r²SCAN predicts that Nb7Ta3 in C2/m (+0.5% biaxial strain in the (010) plane) has a theoretical energy gap of 0.00 eV. revM06 gives Cs4CdZnGe2 in C2/m (on the lattice of Cs4CdZnPb2) a theoretical energy gap of 1.29 eV. GW (G0W0@r²SCAN) predicts that PtSSe7Sn3 in Cm has a theoretical energy gap of 1.13 eV. r²SCAN predicts that Hg2Mg2Se5Zn in R3m has a theoretical energy gap of 0.46 eV. r²SCAN+rVV10 predicts that SnTaO3 in C2 (remark: doubtful: the gap is so narrow that the bands may be crossed or inverted) has a theoretical energy gap of 0.06 eV. HSE06+D3 gives CS14 in R-3m a theoretical energy gap of 3.63 eV. r²SCAN+D3(BJ) gives C6H5ClN2 in P-1 a theoretical energy gap of 2.58 eV. LDA gives B4TaV3 in Cm (Cm order) a theoretical energy gap of 0.00 eV. HSE gives Ba2O8SrTa2 in R-3m (on the lattice of Ba2SrV2O8) a theoretical energy gap of 6.16 eV. r²SCAN predicts that CoGa5LaNi in C2/c has a theoretical energy gap of 0.00 eV. GLLB-SC gives beta-CuCNS in R3m (-1.6% uniaxial strain along [11-20]) a theoretical energy gap of 4.01 eV. Experiment gives unstrained CuCNS (beta, hexagonal (rhombohedral), R3m) a band gap of 3.6 eV (powder, UV-visible absorption). rev-vdW-DF2 predicts that S8Sn3Zr in Cm (remark: doubtful: the gap is so narrow that the bands may be crossed or inverted) has a theoretical energy gap of 0.14 eV. r²SCAN gives AlFe5Ga2 in I4/mmm (spins ferromagnetic) (remark: doubtful: it relaxed to a cell whose proportions differ from the given one's by over 8%) a theoretical energy gap of 0.00 eV. HSE06+D3(BJ) predicts that C18H12F4 in P-1 has a theoretical energy gap of 2.29 eV. HSEsol predicts that Br2Cl4Sn3 in P-3m1 has a theoretical energy gap of 2.81 eV. HSE12 gives AsPbRh2 in Pmc2_1 (on the lattice of Rh2GeAs) a theoretical energy gap of 0.00 eV.